Computed values

With rev-vdW-DF2, we obtain for a 2D sheet of ordered HfS$_{1.5}$Se$_{0.5}$ an ionization potential of 6.32 eV.
With rev-vdW-DF2, we obtain for an Al-for-Fe substitution in FeI$_2$ (P$\bar{3}$m1, #164) (1-in-8 replacement) an average DOS within approximately ±0.4 eV of the Fermi level of 0.903 states/eV per atom, an electron spin polarization in an energy window around E$_F$ of -11.72 %, a M$_{tot}$ per cell of 4.623 Bohr magnetons and a largest single-site spin moment (m$_{max}$) of 3.330 Bohr magnetons.
With GGA-PBE, we obtain for a (001) slab of B32 NaTl (7.5 Å thick film) an electron work function of 2.57 eV.
Calculations on La$_3$GaBr$_3$ (Pm$\bar{3}$m, #221) with GGA-PBE yield a mean atomic volume of 33.4 Å3/atom. As measured, it has a volume of 32.03 Å³/atom (diffraction).
Calculations on a (11$\bar{2}$0) slab of Al$_2$CTe (R3m, #160) (11.0 Å thick film) with GGA-PBE yield an average nearest-neighbor distance of 2.114 Å, a separation of the film's two opposite outermost atomic planes of 10.49 Å and a closest atom–atom distance of 1.863 Å.
With r2SCAN+rVV10, we obtain for a Zr-for-Sn substitution in TiSnS$_3$Se (P3m1, #156) (1-in-4 replacement) (remark: doubtful: it includes the strain energy of another functional's geometry) a substitution energy of -3.10 eV.
With DFT-LDA, we obtain for a (11$\bar{2}$0) slab of Cs$_2$O (R$\bar{3}$m, #166) (4.3 Å thick film) an ionization potential of 1.91 eV.
Calculations on a slab model of the (0001) surface of Ti (thickness ≈ 14 Å, Nb substituted for the outermost Ti) with GGA-PBE yield an average DOS within approximately ±0.2 eV of the Fermi level of 1.716 states/eV per atom.